DFT results

| formula | symmetry | system | theory | remark | result | expt. |
|---|---|---|---|---|---|---|
| cadmium tin oxide CdSnO3 | Cm, monoclinic | - | MACE-MPA-0 (machine-learned potential) | without LO-TO splitting | highest Γ-point phonon frequency 685 cm⁻¹ | - |
| NiFe intermetallic | C2/m, monoclinic | uniaxial [010] strain of -3% | PET-OMat-S (machine-learned potential) | - | cell volume per atom 11.0 Å^3/atom | unstrained NiFe (P4/mmm): volume 11.49 Å³/atom (diffraction) |
| CuCo2Ni intermetallic | P4/mmm, tetragonal | - | GGA-PBEsol | - | theoretical density 9.365 g/cm^3; nearest-neighbor distance averaged over all atoms 2.432 angstrom; a 3.439 angstrom; cell length c 3.600 angstrom; average of the 12 shortest interatomic distances from the Cu site 2.470 angstrom | - |
| Ca2SbF | R-3m, rhombohedral | - | GGA-PBE | doubtful | harmonic average of the effective mass of holes over crystal directions 0.525 m_0 | - |
| MgCd4Se2Te3 | I-4m2, tetragonal | uniaxial [110] strain of +0.75% | GGA-PBEsol | - | mean lateral strain ε_lat -0.315 % | - |
| bismuth iodide BiI3 | P-3, trigonal | - | PET-OMat-S+D3(BJ) (machine-learned potential) | - | cell volume per atom 45.1 Å^3/atom | volume 41.94 Å³/atom (diffraction) |
| SnGeSb4Te8 | R-3m, rhombohedral | uniaxial [11-20] strain of +0.8% | rVV10 | - | cell length c 83.14 angstrom; theoretical density 6.033 g/cm^3; nearest-neighbor distance averaged over all atoms 3.087 angstrom; shortest Te–X distance (X in the first shell) 3.053 angstrom; longest Te–neighbour distance in the first coordination sphere 3.256 angstrom | - |
| rubidium indium zirconium oxide RbInZr2O6 | I-42m, tetragonal | at p = 6 GPa | revPBE | - | cell volume per atom 13.5 Å^3/atom | - |
| zinc-blende ZnS | F-43m | +3.6% shear strain between [001] and [110] | GGA-PBEsol | - | total energy per atom referenced to zero strain 3.761 meV/atom; shear stress component 1.749 GPa | - |
| NaLaZn2Cd2P4 | Pm, monoclinic | - | GGA-PBEsol | - | a 7.019 angstrom; lattice parameter b 4.157 angstrom; cell length c 7.141 angstrom; theoretical density 5.111 g/cm^3; nearest-neighbor distance averaged over all atoms 2.579 angstrom; conventional unit-cell parameter β 90.48 ° | - |
| AsSbI6 | - | freestanding sheet | HSE | - | theoretical VBM–CBM gap 2.69 eV | - |
| PbSnO2Se | I4mm, tetragonal | at p = 3 GPa | MACE-MPA-0 (machine-learned potential) | - | cell volume per atom 17.3 Å^3/atom | - |
| Au5PdSn6 intermetallic | P-3m1, trigonal | - | r²SCAN | - | cell volume per atom 22.4 Å^3/atom | - |
| hafnium zirconium titanium silicide HfZrTi2Si8 | Cm, monoclinic | - | PET-OMAD-S (machine-learned potential) | - | shear modulus (VRH average) 94.72 GPa; E_VRH 229.0 GPa | - |
| GeSi2N4 | P21/m | -0.5% biaxial strain in the (010) plane | GFN1-xTB (tight binding) | - | electron band mass 1.00 m_0 | - |
| molybdenum rhenium telluride MoReTe4 | P-6m2, hexagonal | - | r²SCAN | - | average DOS within approximately ±0.2 eV of the Fermi level 0.317 states/eV per atom; degree of spin polarisation around EF 77.57 %; highest spin moment of any atom 0.882 μ_B | - |
| magnesium cadmium zinc oxide MgCd2ZnO4 | Amm2, orthorhombic | - | GGA-PBE | - | harmonic average of the effective mass of holes over crystal directions 0.307 m_0 | - |
| strontium zirconium ruthenium oxide Sr2ZrRuO6 | P4/mmm, tetragonal | - | GGA-PBEsol | - | average DOS within approximately ±0.2 eV of the Fermi level 0.416 states/eV per atom; degree of spin polarisation around EF 8.79 %; highest spin moment of any atom 0.511 μ_B | - |
| ZrSiC2 | P63mc, hexagonal | - | HSE06@PBE | - | theoretical minimum vertical band gap 1.105 eV | - |
| zincblende GaAs | F-43m, cubic | - | GGA-PBE | - | a 5.769 angstrom; theoretical density 5.005 g/cm^3; nearest-neighbor distance averaged over all atoms 2.498 angstrom; minimum pair distance r_min around Ga sites 2.498 angstrom | a = 5.653 Å (sphalerite, 298 K), density 5.35 g/cm³ (cubic) |
| Sc2ZrAs2Se2 | Pmmm, orthorhombic | +1% (001) biaxial strain | PET-OMAD-S (machine-learned potential) | - | cell volume per atom 22.2 Å^3/atom | - |
| GeO2 | P6222, hexagonal | with the lattice vectors of TiO2 | r²SCAN | - | electron band mass 0.30 m_0 | - |
| B4N3P | Cm, monoclinic | -0.75% (001) biaxial strain | GGA-PBEsol | - | electron band mass 0.43 m_0 | - |
| PdCu2AuSn2 | I4mm | - | GGA-PBE | - | cell volume per atom 18.0 Å^3/atom | - |